DFT results

InAl4P5 (R3m) by PET-OMAD-S+D3(BJ) (machine-learned potential) => formation energy from the elements -0.42 eV atom⁻¹
M'-type TaYO4 by HSE06@PBE => calculated maximum bandgap in the neighbourhood of the Fermi energy 5.960 eV, calculated highest occupied to lowest unoccupied eigenvalue gap 5.960 eV [experiment: optical gap 5.1 eV (at an unstated temperature, from absorption and luminescence, on a powder)]
AgAl (P4/mmm), neutral Ag-site vacancy (V_Ag) (next to 8 Ag and 4 Al), supercell of 24 atoms by PBE (remark: doubtful) => D(E) averaged from about 0.4 eV below to about 0.4 eV above EF 0.327 states/eV per atom
AlCd2AgTe4 (Pmm2), neutral Te antisite on the Cd site (Te_Cd), supercell of 32 atoms by PBE (remark: doubtful: the average over energy may be far from the value at the Fermi level itself, and can even change the other way) => D(E) averaged from about 0.4 eV below to about 0.4 eV above EF 0.057 states/eV per atom
Rh, (0001)-oriented slab, slab thickness of about 11 Å by MS2 => work function 5.25 eV
W3NbS4Se4 (Pm), neutral S antisite on the Se site (S_Se) (site 1 of 4), supercell of 24 atoms by LDA (remark: doubtful) => D(E) averaged from about 0.4 eV below to about 0.4 eV above EF 0.251 states/eV per atom
Al3Ga2AsSb4 (R3m) by PBEsol (remark: doubtful: the gap is so narrow that the bands may be inverted) => mh* (harmonic average over directions) 0.103 m_e
Li2HfF6 (P-31m), (11-20) surface, 5.0 Å film by PBE (remark: doubtful) => calculated Eg (direct) 6.927 eV
Ga2InAsSb2 (P3m1) by r²SCAN => cell parameter a 4.331 Å, length of lattice vector c 10.67 Å
CoNiGe2 (Pmc21), (010) surface, 6.0 Å film by PBE => D(E) averaged from about 0.2 eV below to about 0.2 eV above EF 0.479 states/eV per atom
SiGe(11-20) slab (P3m1), slab thickness 8.0 Å, H-passivated by LDA => ionization energy 4.66 eV
Sb2Te3, free-standing 2D crystal by HSE06 => ionization energy 5.40 eV
BeAu (P2_13), Ag-for-Au substitution (Ag_Au), 1/16 substitution by PBEsol (remark: doubtful) => substitutional energy 0.52 eV
Zn2AsBr (R3m) by r²SCAN+rVV10 => volume 24.8 Å³/atom
PtSrAs(11-20) slab (P6_3/mmc), 4.3 Å thick film by PW91 (remark: doubtful: it includes the strain energy of another functional's geometry) => surface energy γ 0.75 J m⁻²
TiNiCdTe4, neutral Cd antisite on the Te site (Cd_Te) (next to 3 Ni and 3 Ti) in a sheet, 28-atom cell, μi = μi(pure element) by LDA (remark: doubtful: it includes the strain energy of another functional's geometry) => ΔEf 1.21 eV
FeCoSi4 (R-3m), (11-20) surface, 3.8 Å film by PBE (remark: doubtful) => work function 4.75 eV
Cd2SSe (P4/mmm), neutral Cd vacancy (next to 2 S and 4 Se), 32-atom cell, from the pure elements by r²SCAN => ΔEf 2.72 eV
LiBC(11-20) slab (P6_3/mmc), 8.2 Å thick film by PBE => mean NN distance 1.750 Å, vertical distance between the film's topmost and bottommost nuclei 7.568 Å, smallest interatomic separation 1.403 Å
Li2Ga2SO3 (Pc) by WC => electron band mass 0.36 m_e
SnSi2CGe2 (Imm2) by PBEsol => formation energy from the elements 0.18 eV atom⁻¹
VLiF3 (R3c), Ti-for-vanadium substitution (Ti_V), 12.5% Ti doping by PBEsol+U => cell spin magnetic moment 23 μB, maximum local spin moment 2.751 μB
Nb2Li16N8O (R-3), neutral O interstitial (O_i), supercell of 27 atoms by PBE => calculated maximum bandgap in the neighbourhood of the Fermi energy 2.884 eV, calculated highest occupied to lowest unoccupied eigenvalue gap 2.884 eV
TaW6 (I4/mmm) by GFN1-xTB (tight binding) => volume 16.8 Å³/atom
ilmenite-type NbLiO3(0001) slab, 4.6 Å thick film by vdW-DF => electron affinity (EA) 2.59 eV [experiment: NbLiO3 (R3c): electron affinity 1.5 eV]
GaAuTe2 (P3m1) by PET-MAD-S 1.6 (machine-learned potential) => formation energy from the elements -0.20 eV atom⁻¹
ZnCdNF (P3m1) by PBEsol => formation energy from the elements -0.59 eV atom⁻¹
SnGe2SeTe2 (Cm) by MACE-MPA-0 (machine-learned potential) => volume 28.1 Å³/atom
RhCo (R-3m), (10-11) surface, 9.0 Å film by LDA => magnetic moment per atom 0.87 μB per atom
antifluorite ReK2Cl6 (Fm-3m) by PBE (remark: not the ground state) => magnetic moment per atom 0.33 μB per atom
alpha-AlNaO2 (R-3m), neutral Al-site vacancy (V_Al), (0001) biaxial strain ε = +1.2% (indexed on the ordered crystal's axes), 28 atoms per cell by PBEsol => cell spin magnetic moment 3 μB, maximum local spin moment 0.413 μB
MoSnZr2Te8 (P2/m) by r²SCAN (remark: not the ground state) => calculated band gap 0.00 eV